evGW@r2SCAN gives W₂SnS₃Se₃ [Cm] a theoretical electronic band gap of 0.8 eV.
r2SCAN gives YHfNO₂ [I2₁2₁2₁] a theoretical electronic band gap of 2.9 eV.
WC gives LaIrSb [P63/mmc] (on the lattice of LaNiSb) a theoretical electronic band gap of 0.0 eV.
mBEEF gives Nb₄Pd [C2/m] a theoretical electronic band gap of 0.0 eV.
PBEsol+SOC predicts that Y4ScAl5 [P4/mmm] has a theoretical electronic band gap of 0.0 eV.
HSE06 predicts that CaScAu₂Ga₂ [P3̄m1] (under an applied pressure of 8 GPa) has a theoretical electronic band gap of 0.0 eV.
WC gives Mg₆SnO₈ [Fm3̄m] a theoretical electronic band gap of 3.9 eV.
r2SCAN+D3(BJ) predicts that Cs₄Li₄Te₃Se [I4mm] has a theoretical electronic band gap of 2.7 eV.
PBEsol predicts that La3Tl3S3Te2Se [Cm] has a theoretical electronic band gap of 1.5 eV.
HSE12 predicts that AgMg2BO4 [I-42m] has a theoretical electronic band gap of 3.3 eV.
DD-r2SCANH gives C40 CrSi₂ (+4.5% strain along [112̄0], no Poisson relaxation) a theoretical electronic band gap of 0.7 eV. Experimentally, unstrained CrSi2 (P6222) has a band gap of 0.3 eV (approximate value).
LDA predicts that AlGeS [R3̄m] has a theoretical electronic band gap of 0.2 eV.
HSE06 predicts that PbSnF₄ [Amm2] (remark: doubtful: it relaxed to a cell whose proportions differ from the given one's by over 8%) has a theoretical electronic band gap of 4.4 eV. As measured, PbSnF4 (fluorite, Fm-3m) has a band gap of 3.5 eV (quenched to room temperature).
r2SCAN gives CsNa2LaI6 [R3] a theoretical electronic band gap of 3.5 eV.
BLYP gives NiIn [P6₃/mmc] a theoretical electronic band gap of 0.0 eV.
revTPSS predicts that Mo₃S₅Te [P3m1] has a theoretical electronic band gap of 0.0 eV.
revTPSS predicts that KSnH [Ama2] has a theoretical electronic band gap of 0.5 eV.
HSE06 predicts that Y₂N [R3̄m] (lattice fixed to that of In₂N) has a theoretical electronic band gap of 0.0 eV.
HSE06 gives AgCuIn2 [Amm2] a theoretical electronic band gap of 0.0 eV.
AM05 predicts that LaPtSi₂ [R3̄m] has a theoretical electronic band gap of 0.0 eV.
PBEsol gives NaBrF2 [P63/mmc] (at 4 GPa) a theoretical electronic band gap of 1.2 eV.
HSE06 predicts that Hf₂TiSnC₄ [P3m1] has a theoretical electronic band gap of 1.7 eV.
DD-r2SCANH predicts that Cs₅AuS₂Se [P4/mmm] has a theoretical electronic band gap of 3.6 eV.
GW (G0W0@r2SCAN) predicts that CsSnH [Ama2] (+0.75% shear strain between [010] and [100]) has a theoretical electronic band gap of 1.5 eV.
HSE06 predicts that HfGe [Cmcm] has a theoretical electronic band gap of 0.0 eV. Experiment gives HfGe (Pnma) a band gap of 0 eV (metallic, no gap).
BLYP gives Zn₃PdAg [C2/c] a theoretical electronic band gap of 0.0 eV.
PBEsol predicts that Mg₃CdSe₄ [R3̄m] (lattice fixed to that of Mg₃ZnSe₄) has a theoretical electronic band gap of 1.0 eV.
HSE06 gives Ca2IrCdC [P4/mmm] a theoretical electronic band gap of 0.0 eV.
SOGGA gives Li2TlGaS4 [I-4] (on the lattice of Li2TlGaSe4) a theoretical electronic band gap of 1.5 eV.
WC gives Cu2ScGaSe4 [I-42m] a theoretical electronic band gap of 0.8 eV.
r2SCAN gives La2TaNbS8 [C2] a theoretical electronic band gap of 0.9 eV.
LDA (VWN) gives BaAu₂Te₂ [I4/mmm] (remark: doubtful: the gap is so narrow that the bands may be crossed or inverted) a theoretical electronic band gap of 0.0 eV.